Simulation summary

LiOsCl₆ (R-3m, no. 166), at 1 GPa by HSE06 hybrid DFT -> calculated band gap 1.70 eV
hcp Ni (P6₃/mmc, no. 194), +3% uniaxial strain along [0001], other dimensions held by PBEsol+SOC -> net magnetic moment 0.62 μB per atom [experiment: unstrained Ni (Fm-3m): saturation moment per atom 0.616 μB]
Ta₂MoS₄Se₂ (P-6m2, no. 187), +3% biaxial strain in the (0001) plane, other dimensions held by HSE06 hybrid DFT -> density of states within about 0.2 eV of the Fermi level 0.416 states/eV per atom
Fe₂PtNi₄ (Imm2, no. 44) by EAM (force field) -> lowest optical phonon at the zone centre (negative if imaginary) 49.25 cm⁻¹
Sc₅MnPd₄ (P4/mmm, no. 123) by GGA-PBEsol -> bulk modulus 117 GPa
ordered ScIn₀.₅Ga₀.₅O₃ (R-3, no. 148), R-3 order with 33% unlike pairs by MACE-MPA-0 (machine-learned potential) -> formation energy -2.70 eV per atom
LaCuGe (P-6m2) by SCAN -> volume 21.6 Å³ per atom
Mg₃S₂Te (Immm, no. 71) by DFT-LDA -> formation energy -1.28 eV per atom
HfPdSi (Pnma), +3% biaxial strain in the (001) plane, other dimensions held by r2SCAN meta-GGA -> calculated band gap 0.00 eV
Hf5TaAg2 (P-4m2) by HSE06 hybrid DFT -> volume 20.2 Å³ per atom
SrPbSn₂O₆ (I-42m, no. 121), +3% biaxial strain in the (100) plane by r2SCAN meta-GGA -> mean electron effective mass 0.40 electron masses
CrOs₃ (Pmmn, no. 59) by HISS -> density of states within about 0.2 eV of the Fermi level 0.555 states/eV per atom, shear modulus (Hill average) 233.9 GPa, Young's modulus (Hill average) 595.5 GPa, Poisson's ratio (Hill average) 0.273, longitudinal speed of sound in a polycrystal 6.146 km/s, transverse speed of sound in a polycrystal 3.434 km/s
2H-ScCuO₂ (P6₃/mmc, no. 194), +1.5% shear strain between [11-20] and [1-100] by MACE-MPA-0 (machine-learned potential) -> energy relative to the unstrained cell 0.636 meV/atom, shear stress 1.038 GPa
Sc₄CuO₇ (C2/m, no. 12) by HSE06 hybrid DFT -> density of states within about 0.4 eV of the Fermi level 0.047 states/eV per atom
B₂AsBi (R3m, no. 160), +2% uniaxial strain along [11-20], other dimensions held by HSE06 hybrid DFT -> calculated smallest direct gap 0.641 eV
ordered HfIrCoIn₀.₅Ga₀.₅ (P-4m2, no. 115), -2% biaxial strain in the (001) plane by PET-OMat-S (machine-learned potential) -> volume 15.8 Å³ per atom
Pd₉NiAg₂ (P4/mmm, no. 123), -3% biaxial strain in the (001) plane, other dimensions held by GGA-PBEsol (remark: doubtful) -> energy relative to the unstrained cell 36.05 meV/atom
WMo2S5Te (P3m1) by r²SCAN+D3(BJ) (remark: without LO-TO splitting) -> highest zone-center phonon frequency 464 cm⁻¹
Nb4CuTe8 (F-43m), on the lattice of V4CuTe8 by GGA-PBEsol -> density of states within about 0.4 eV of the Fermi level 0.736 states/eV per atom, shear modulus (Hill average) 25.55 GPa, Young's modulus (Hill average) 70.51 GPa, elastic constant C11 128.4 GPa, elastic constant C12 82.12 GPa, elastic constant C44 27.32 GPa
RbCd4Bi3 (P4/mmm) by TPSS -> density of states within about 0.2 eV of the Fermi level 0.180 states/eV per atom
SiSb3 (R-3m) by PET-MAD-S 1.6 (machine-learned potential) -> formation energy 0.22 eV per atom
ordered Hg₀.₂Cd₀.₈S (I-4, no. 82) by r2SCAN meta-GGA -> mean electron effective mass 0.13 electron masses
Mn₃FeZn₁₂ (Im-3m, no. 229) by MACE-MPA-0 (machine-learned potential) -> lowest optical phonon at the zone centre (negative if imaginary) 98.95 cm⁻¹
Cu₇Ge (Fm-3m, no. 225) by DFT-LDA (remark: doubtful: it includes the strain energy of another functional's geometry) -> formation energy 0.00 eV per atom